Crystal, Space group, Case, Theory, Remark, Result, measured
GeBiSbS4, "R3m, #160", -, rev-vdW-DF2, -, lattice parameter a 3.910 Å; cell length c 37.95 Å; volumetric mass density 5.272 g/cm^3; mean nearest-neighbour distance 2.682 Å, -
L12 Pd3Fe, Pm-3m, -, PBE, -, lattice parameter a 3.888 Å; volumetric mass density 10.60 g/cm^3; mean nearest-neighbour distance 2.749 Å, "a = 3.855 Å (Cu3Au type, X-ray diffraction)"
Tm2Cr3SnGe4, "C2/c, #15", -, PBE, -, lattice parameter a 11.32 Å; cell length b 12.92 Å; cell length c 5.781 Å; β angle of the conventional unit cell 119.6 °, -
CuNi4FeS8, F-43m, -1% uniaxial strain along [111], PBEsol, -, lattice parameter a 9.321 Å; volumetric mass density 5.009 g/cm^3; mean nearest-neighbour distance 2.179 Å; shortest Ni nearest-neighbour distance 2.240 Å; maximum distance from Ni to its first-shell neighbors 2.270 Å; average Poisson strain 0.350 %, -
ZrW2, Fd-3m, -, PBEsol, -, lattice parameter a 7.577 Å; volumetric mass density 14.02 g/cm^3; mean nearest-neighbour distance 2.833 Å; shortest W nearest-neighbour distance 2.679 Å; maximum distance from W to its first-shell neighbors 2.679 Å, "a = 7.61 Å (C15 (Cu2Mg type)), density = 14.31 g/cm³ (Cu2Mg type)"
Ba2BiSbO6, "P4/mmm, #123", -, PBEsol, -, lattice parameter a 4.298 Å; cell length c 8.564 Å; volumetric mass density 7.362 g/cm^3; mean nearest-neighbour distance 2.282 Å; shortest Bi nearest-neighbour distance 2.149 Å; maximum distance from Bi to its first-shell neighbors 2.272 Å, -
ScNbSi2, Pmn21, -2.4% biaxial strain in the (010) plane, PBEsol, -, lattice parameter a 3.571 Å; cell length b 7.026 Å; cell length c 5.005 Å; volumetric mass density 5.131 g/cm^3; mean nearest-neighbour distance 2.486 Å; shortest Si nearest-neighbour distance 2.372 Å, -
delta-WN, P-6m2, -1% uniaxial strain along [1-100], PBEsol, -, lattice parameter a 2.827 Å; cell length c 2.888 Å; volumetric mass density 16.34 g/cm^3; mean nearest-neighbour distance 2.179 Å; shortest W nearest-neighbour distance 2.179 Å; maximum distance from W to its first-shell neighbors 2.185 Å, "WN (hexagonal, WC type (Bh), P-6m2): a = 2.893, c = 2.826 Å (possibly oxygen-containing); unstrained WN (hexagonal, P-6m2): density = 15940 kg/m³"
Pt10AuAlP2, "Pmmm, #47", +0.75% biaxial strain in the (001) plane, PBE, -, lattice parameter a 3.940 Å; cell length b 7.142 Å; cell length c 7.819 Å; volumetric mass density 16.88 g/cm^3; mean nearest-neighbour distance 2.518 Å; shortest Au nearest-neighbour distance 2.880 Å, -
SrNi2As2, "I4/mmm, #139", -2.4% biaxial strain in the (001) plane, PBE, -, lattice parameter a 4.058 Å; cell length c 11.12 Å; volumetric mass density 6.434 g/cm^3; mean nearest-neighbour distance 2.545 Å; shortest Ni nearest-neighbour distance 2.363 Å; maximum distance from Ni to its first-shell neighbors 2.363 Å, "unstrained SrNi2As2 (ThCr2Si2-type collapsed tetragonal, I4/mmm): a = 4.148, c = 10.231 Å (single crystal, 300 K, single-crystal XRD)"
PbSi2S, "Cm, #8", -, rev-vdW-DF2, -, lattice parameter a 17.09 Å; cell length b 3.418 Å; cell length c 11.51 Å; volumetric mass density 4.960 g/cm^3; mean nearest-neighbour distance 2.396 Å; β angle of the conventional unit cell 118.0 °, -
MgSnAs2, "R3m, #160", -, PBEsol, -, lattice parameter a 4.286 Å; cell length c 20.76 Å; volumetric mass density 4.417 g/cm^3; mean nearest-neighbour distance 2.580 Å; shortest Sn nearest-neighbour distance 2.539 Å; maximum distance from Sn to its first-shell neighbors 2.718 Å, -
Ti3Ta5C4, "P3m1, #156", -, r2SCAN, -, lattice parameter a 3.071 Å; cell length c 19.76 Å; volumetric mass density 11.28 g/cm^3; mean nearest-neighbour distance 2.291 Å; shortest Ta nearest-neighbour distance 2.154 Å; maximum distance from Ta to its first-shell neighbors 3.071 Å, -
ordered PtGe0.5Si0.5, "P2_1/m, #11", -1.5% biaxial strain in the (010) plane, PBEsol, -, lattice parameter a 5.575 Å; cell length b 3.709 Å; cell length c 5.960 Å; volumetric mass density 13.23 g/cm^3; mean nearest-neighbour distance 2.437 Å; shortest Si nearest-neighbour distance 2.401 Å, -
Ge2BiSbTe5, "R3m, #160", -1.6% biaxial strain in the (0001) plane, rev-vdW-DF2, -, lattice parameter a 4.191 Å; cell length c 54.38 Å; volumetric mass density 6.708 g/cm^3; mean nearest-neighbour distance 2.956 Å; shortest Bi nearest-neighbour distance 3.072 Å; maximum distance from Bi to its first-shell neighbors 3.202 Å, -
GdRhPdSi2, "P4/nmm, #129", -, PBE+U, -, lattice parameter a 4.134 Å; cell length c 10.05 Å, -
AuO2F6, P-1, -2% uniaxial strain along [100], r²SCAN+D3(BJ), -, lattice parameter a 4.626 Å; cell length b 4.981 Å; cell length c 5.114 Å; volumetric mass density 5.096 g/cm^3; mean nearest-neighbour distance 1.751 Å; shortest Au nearest-neighbour distance 1.915 Å, "AuO2F6 (P-1): a = 4.933, b = 4.973, c = 5.006 Å (diffraction, on the paper's own axes)"
ordered Ga0.75Al0.25P0.5As0.5, "Pmm2, #25", +2% uniaxial strain along [001], PBE, -, lattice parameter a 3.955 Å; cell length b 3.956 Å; cell length c 11.45 Å; volumetric mass density 4.151 g/cm^3; mean nearest-neighbour distance 2.426 Å; shortest Al nearest-neighbour distance 2.406 Å, -
Sr3Mn2MoO9, P63/mmc, -, PBE+U, -, lattice parameter a 5.648 Å; cell length c 14.09 Å, -
ordered Ga0.5Al0.5As, "C222, #21", +3% biaxial strain in the (010) plane, PBE, -, lattice parameter a 5.922 Å; cell length b 16.78 Å; cell length c 5.924 Å; volumetric mass density 4.173 g/cm^3; mean nearest-neighbour distance 2.514 Å; shortest As nearest-neighbour distance 2.510 Å, -
ordered In0.5Ga0.5Se0.5Te0.5, "P3m1, #156", -, PBE+D3(BJ), -, lattice parameter a 4.049 Å; cell length c 16.71 Å; volumetric mass density 5.474 g/cm^3; mean nearest-neighbour distance 2.642 Å; shortest Te nearest-neighbour distance 2.676 Å; maximum distance from Te to its first-shell neighbors 2.804 Å, -
ZrFeH2, "Cmmm, #65", -, PBEsol, -, lattice parameter a 6.362 Å; cell length b 7.317 Å; cell length c 2.945 Å; volumetric mass density 7.223 g/cm^3; mean nearest-neighbour distance 1.922 Å, -
ordered ZnS0.875Se0.125, "Pm, #6", +3% uniaxial strain along [010], PBE, -, lattice parameter a 6.627 Å; cell length b 3.988 Å; cell length c 12.63 Å; volumetric mass density 4.111 g/cm^3; mean nearest-neighbour distance 2.367 Å; shortest S nearest-neighbour distance 2.342 Å, -
V4CoSb2, "I4/mcm, #140", -, PBE, -, lattice parameter a 9.984 Å; cell length c 4.576 Å, -
CdZn2S3, I-4m2, +1% biaxial strain in the (001) plane, PBE, -, lattice parameter a 3.988 Å; cell length c 16.76 Å; volumetric mass density 4.228 g/cm^3; mean nearest-neighbour distance 2.408 Å; shortest Zn nearest-neighbour distance 2.379 Å; maximum distance from Zn to its first-shell neighbors 2.384 Å, -
Fe4C, "Pm-3m, #221", spins ferromagnetic, LDA, doubtful, lattice parameter a 3.673 Å; mean nearest-neighbour distance 1.989 Å, -
ordered ScIn0.5Ga0.5S3, "Cm, #8", -2% biaxial strain in the (001) plane, PBEsol, -, lattice parameter a 12.81 Å; cell length b 3.671 Å; cell length c 9.150 Å; volumetric mass density 3.764 g/cm^3; mean nearest-neighbour distance 2.389 Å; shortest In nearest-neighbour distance 2.419 Å, -
In2SbBi, P4mm, at 6 GPa, PBE+D3(BJ), -, lattice parameter a 4.809 Å; cell length c 4.404 Å; volumetric mass density 9.136 g/cm^3; mean nearest-neighbour distance 3.028 Å; shortest Bi nearest-neighbour distance 3.062 Å; maximum distance from Bi to its first-shell neighbors 3.062 Å, -
HfZrSe4, -, "sheet, -1.5% uniaxial strain along a shortest lattice vector", PBEsol, -, lattice parameter a 3.677 Å; cell length b 6.461 Å; mean nearest-neighbour distance 2.656 Å; vertical distance between the top and bottom atoms 3.173 Å; shortest Hf nearest-neighbour distance 2.653 Å; maximum distance from Hf to its first-shell neighbors 2.658 Å, -
Ca2Co3Sb4, "I4/mmm, #139", -, PBE, -, lattice parameter a 4.361 Å; cell length c 40.60 Å, -
TaMoC2, R-3m, at 6 GPa, PBE, -, lattice parameter a 3.116 Å; cell length c 15.14 Å; volumetric mass density 11.77 g/cm^3; mean nearest-neighbour distance 2.197 Å; shortest C nearest-neighbour distance 2.196 Å; maximum distance from C to its first-shell neighbors 2.199 Å, -
In2AlAs3, "I-4m2, #119", -1.2% biaxial strain in the (110) plane, PBE, -, lattice parameter a 4.261 Å; cell length c 17.89 Å; volumetric mass density 4.921 g/cm^3; mean nearest-neighbour distance 2.576 Å; shortest In nearest-neighbour distance 2.645 Å; maximum distance from In to its first-shell neighbors 2.655 Å, -